crystal & space group & system & method & calculated band gap [eV] & measured \\
\hline
NbPtS$_2$Se$_2$ & P3m1 & - & DFT-r2SCAN & 0.00 & - \\
ZnSiN2 & P3m1 & +1.2% biaxial strain in the (0001) plane & PBE0@PBE & 2.82 & - \\
TaNbS$_3$Se & P3m1 & - & SCAN & 0.00 & - \\
CdCl$_2$ & - & nanosheet & DFT-r2SCAN & 4.67 & - \\
ZrWC & P3m1 & - & DFT-PBEsol & 0.00 & - \\
Cu$_3$VO$_4$ & I$\bar{4}$2m & - & DFT-r2SCAN & 0.43 & optical gap = 1.17 eV (roughly, at an unstated temperature, by diffuse reflectance, on a powder) \\
Re3Co5 & Pmm2 & on the lattice of Re3Ru5 & DFT-PBEsol & 0.00 & - \\
Mg$_3$MnTe$_4$ & P$\bar{4}$m2 & - & DFT (LDA) & 1.66 & - \\
GeSi$_2$N$_4$ & P2$_1$/m & -0.8% uniaxial strain along [010] & HSE06@PBE & 5.30 & - \\
TaNbO$_5$ & Pm & -1.5% uniaxial strain along [001] & vdW-DF-cx & 1.73 & - \\
B20 NiSi & P2$_1$3 & -1.5% uniaxial strain along [111] & DFT-PBE & 0.00 & unstrained NiSi (Pnma): band gap = 0 eV (metallic, no gap) \\
ScAg$_2$Mg & Fm$\bar{3}$m & - & DFT-PBE & 0.00 & - \\
B-Ta2O5 & C2/c & - & HSE06@PBE & 4.88 & Ta2O5 (phase not stated): band gap = 3.9 eV \\
TiNb$_3$Ru$_4$ & P4/mmm & -1.2% biaxial strain in the (001) plane & DFT-r2SCAN & 0.00 & - \\
theta-Al$_2$O$_3$ & - & +2% biaxial strain in the (001) plane & HSE06@PBE & 6.23 & unstrained Al2O3 (θ, C2/m): band gap = 7.4 eV \\
HfMoO$_5$ & C2 & at 8 GPa & HSE06@PBE & 3.82 & - \\
ZrHf$_3$Si$_4$ & Pm & +2.4% biaxial strain in the (001) plane, other dimensions held & DFT-PBE & 0.00 & - \\
HfSiC2 & P63mc & - & DFT-r2SCAN & 1.36 & - \\
InAl$_2$N$_3$ & Cmc2$_1$ & +1.5% uniaxial strain along [001] & HSE06@PBE & 2.59 & - \\
Ba$_2$H$_3$NO$_6$ & P$\bar{6}$2m & -1% uniaxial strain along [0001] & HSE06@PBE & 4.47 & - \\
trigonal Ge$_2$Sb$_2$Te$_5$ & - & - & rev-vdW-DF2 & 0.23 & optical gap = 0.5 eV (hexagonal) \\
Cs$_2$CdSeSO$_6$ & R3m & at 3 GPa & DFT-PBEsol & 3.61 & - \\
Sn$_2$TeS & P4/mmm & - & DFT-HSE06 & 0.00 & - \\
La$_2$WS$_6$ & R$\bar{3}$ & at 1.5 GPa & PW91 & 0.00 & - \\